{"compound": "Sn₂SeTe", "space_group": "P4/mmm", "method": "r²SCAN", "remark": "without LO-TO splitting", "highest zone-center phonon [cm-1]": 71}
{"compound": "B1 LiBr", "method": "PBE+D3(BJ)", "remark": "without LO-TO splitting", "highest zone-center phonon [cm-1]": 187, "experiment": "LiBr (Fm-3m): highest zone-centre phonon = 170 cm⁻¹ (film, far-infrared transmission)"}
{"compound": "TaS₂", "system": "isolated sheet, biaxial strain ε∥ = -1.6%", "method": "CHGNet 0.3.0 (machine-learned potential)", "remark": "without LO-TO splitting", "highest zone-center phonon [cm-1]": 313}
{"compound": "MgZnO₂", "space_group": "P4/mmm", "method": "GGA-PBE", "remark": "without LO-TO splitting", "highest zone-center phonon [cm-1]": 482}
{"compound": "Heusler MnFe₂Al", "space_group": "Fm3̄m", "method": "PET-OMat-S (machine-learned potential)", "remark": "not the ground state; without LO-TO splitting", "highest zone-center phonon [cm-1]": 369}
{"compound": "GaAlBi₂", "space_group": "P3m1", "system": "[0001] axis strained by -2.4%, remaining dimensions unchanged", "method": "GGA-PBEsol", "remark": "without LO-TO splitting", "highest zone-center phonon [cm-1]": 291}
{"compound": "InGaPSb", "space_group": "Pmm2", "system": "-2.4% biaxial strain in the (001) plane", "method": "DFT-LDA", "remark": "without LO-TO splitting", "highest zone-center phonon [cm-1]": 324}
{"compound": "B2 TiRu", "space_group": "Pm-3m", "method": "DFT-LDA", "remark": "without LO-TO splitting", "highest zone-center phonon [cm-1]": 233}
{"compound": "Zn₂SSe", "space_group": "P3m1", "system": "-1% strain applied along the [112̄0] axis", "method": "Stillinger-Weber (force field)", "remark": "without LO-TO splitting", "highest zone-center phonon [cm-1]": 447}
{"compound": "YRu2Si2", "space_group": "I4/mmm", "method": "GGA-PBEsol", "remark": "without LO-TO splitting", "highest zone-center phonon [cm-1]": 403}
{"compound": "GeSi₃", "space_group": "Pmn2₁", "system": "(001)-plane biaxial strain: +1.5%", "method": "r²SCAN", "remark": "without LO-TO splitting", "highest zone-center phonon [cm-1]": 491, "experiment": "Si0.75Ge0.25 (diamond-type random alloy, Fd-3m): highest zone-centre phonon = 502 cm⁻¹ (film, 300 K, Raman scattering)"}
{"compound": "MgSc₂C₂", "space_group": "P6̄m2", "system": "(0001)-plane biaxial strain: +1%", "method": "GGA-PBE", "remark": "without LO-TO splitting", "highest zone-center phonon [cm-1]": 579}
{"compound": "YAl₂N₃", "space_group": "Immm", "system": "at the lattice parameters of YSc₂N₃", "method": "GGA-PBEsol", "remark": "without LO-TO splitting", "highest zone-center phonon [cm-1]": 509}
{"compound": "CaBGeP", "space_group": "P4/nmm", "method": "MACE-MPA-0 (machine-learned potential)", "remark": "without LO-TO splitting", "highest zone-center phonon [cm-1]": 610}
{"compound": "Pb₂CdCl₆", "space_group": "P3m1", "method": "DFT-LDA", "remark": "without LO-TO splitting", "highest zone-center phonon [cm-1]": 224}
{"compound": "Nb₃Ta₃Al₂", "space_group": "R32", "method": "PET-OMAD-S (machine-learned potential)", "remark": "without LO-TO splitting", "highest zone-center phonon [cm-1]": 282}
{"compound": "Li₂NbBiO₆", "space_group": "R3̄", "system": "(112̄0)-plane biaxial strain: -2%", "method": "GGA-PBEsol", "remark": "without LO-TO splitting", "highest zone-center phonon [cm-1]": 774}
{"compound": "antifluorite Li2Se", "space_group": "Fm-3m", "method": "PBE+D2", "remark": "without LO-TO splitting", "highest zone-center phonon [cm-1]": 371}
{"compound": "AlB2N2P", "space_group": "Cm", "system": "-1% uniaxial strain along [001]", "method": "PET-MAD-S 1.6+D3(BJ) (machine-learned potential)", "remark": "without LO-TO splitting", "highest zone-center phonon [cm-1]": 1403}
{"compound": "SiI3", "space_group": "C2/m", "method": "DFT-LDA", "remark": "without LO-TO splitting", "highest zone-center phonon [cm-1]": 499}
{"compound": "CdS", "space_group": "P6₃mc", "method": "GGA-PBEsol", "remark": "without LO-TO splitting", "highest zone-center phonon [cm-1]": 296, "experiment": "CdS (F-43m): highest zone-centre phonon = 246 cm⁻¹ (film, 4.1 nm, 100 K, in situ resonant Raman)"}
{"compound": "Na₄TiP₂O₉", "space_group": "Cmme", "system": "+1% strain applied along the [001] axis", "method": "PET-OMAD-S (machine-learned potential)", "remark": "without LO-TO splitting", "highest zone-center phonon [cm-1]": 1144}
{"compound": "MgCdSe₂", "space_group": "R3m", "method": "PET-OMAD-S (machine-learned potential)", "remark": "without LO-TO splitting", "highest zone-center phonon [cm-1]": 273}
{"compound": "HgZnSe₂", "space_group": "P3m1", "method": "SevenNet-0 (machine-learned potential)", "remark": "without LO-TO splitting", "highest zone-center phonon [cm-1]": 180}
{"compound": "alpha-Zr", "space_group": "P6₃/mmc", "system": "+1% strain applied along the [0001] axis", "method": "GGA-PBE", "remark": "without LO-TO splitting", "highest zone-center phonon [cm-1]": 143}
{"compound": "SiO₂", "space_group": "Pna2₁", "system": "[001] axis strained by +1.6%, remaining dimensions unchanged", "method": "GGA-PBEsol", "remark": "without LO-TO splitting", "highest zone-center phonon [cm-1]": 1180, "experiment": "unstrained SiO2 (P42/mnm): highest zone-centre phonon = 966.2 cm⁻¹ (Raman)"}
{"compound": "ScPO₄", "space_group": "I4̄", "method": "MACE-MPA-0 (machine-learned potential)", "remark": "without LO-TO splitting", "highest zone-center phonon [cm-1]": 1044}
{"compound": "Cd₂HgZnSe₄", "space_group": "Cm", "method": "GGA-PBE", "remark": "without LO-TO splitting", "highest zone-center phonon [cm-1]": 194}
{"compound": "GeSi3O8", "space_group": "C2/m", "method": "GGA-PBE", "remark": "without LO-TO splitting", "highest zone-center phonon [cm-1]": 875}
{"compound": "Cd₂SSe", "space_group": "R3m", "method": "GGA-PBEsol", "remark": "without LO-TO splitting", "highest zone-center phonon [cm-1]": 264}
{"compound": "BiSb", "space_group": "R3m", "system": "+4.5% uniaxial strain along [0001]", "method": "GGA-PBEsol", "remark": "without LO-TO splitting", "highest zone-center phonon [cm-1]": 130}
{"compound": "ZnAl2O4", "space_group": "Pnma", "method": "MACE-MPA-0 (machine-learned potential)", "remark": "without LO-TO splitting", "highest zone-center phonon [cm-1]": 738, "experiment": "ZnAl2O4 (Fd-3m): highest zone-centre phonon = 758 cm⁻¹ (single crystal, Raman)"}